Computed values

DFT-PBEsol gives CoNiO6Ti2 [R3, #146] an enthalpy of formation of -2.15 eV atom⁻¹.

DFT (LDA) gives KGe3P3 [Pmc21] an electron band mass of 0.43 m_e.

DFT-PBE predicts that Co2Ge3Si2Ti4 [Ibam, #72] has a mean atomic volume of 14.2 Å³/atom.

MACE-MPA-0 (machine-learned potential) gives wurtzstannite Cu2S4SnZn a mean atomic volume of 20.4 Å³/atom. In the lab, Cu2S4SnZn (I-4) shows a volume of 20.02 Å³/atom (293 K, diffraction).

DFT-r2SCAN predicts that cinnabar (HgS) ((0001)-plane biaxial strain: -3%, cell clamped out of plane) has an electron band mass of 0.51 m_e. Experiment gives unstrained HgS (sphalerite, F-43m) an electron mass of 0.045 m_e.

DFT-PBE gives an atomically thin sheet of SeSnTe an in-plane ⟨Y2D⟩ of 40.44 N/m.

r2SCAN+D3(BJ) predicts that wurtzite OZn [P63mc, #186] has a mean atomic volume of 11.7 Å³/atom. Experiment gives it a volume of 11.80 Å³/atom (diffraction).

DFT-HSE06 gives chalcostibite CuS2Sb [Pnma, #62] a calculated direct gap Eg,dir of 1.708 eV. Experimentally, it has a smallest direct gap of 1.45 eV (powder, diffuse reflectance).

HSE06@PBE gives Al3AsP2 [P3m1, #156] (biaxially strained by -2.4% in the (0001) plane) a calculated energy gap of 1.74 eV.

DFT (LDA) predicts that CsCl-type AlNi (biaxially strained by +1.5% in the (111) plane) has a mean atomic volume of 11.5 Å³/atom. In the lab, unstrained AlNi (Pm-3m) shows a volume of 11.96 Å³/atom (diffraction).

DFT-PBE predicts that ordered Cd0.5Zn0.5S [P3m1, #156] has a mean atomic volume of 23.0 Å³/atom.

GFN1-xTB (tight binding) gives Mo3S6Se2W [Cm, #8] (remark: doubtful: it relaxed to a cell whose proportions differ from the given one's by over 8%) a bulk modulus K of 54 GPa.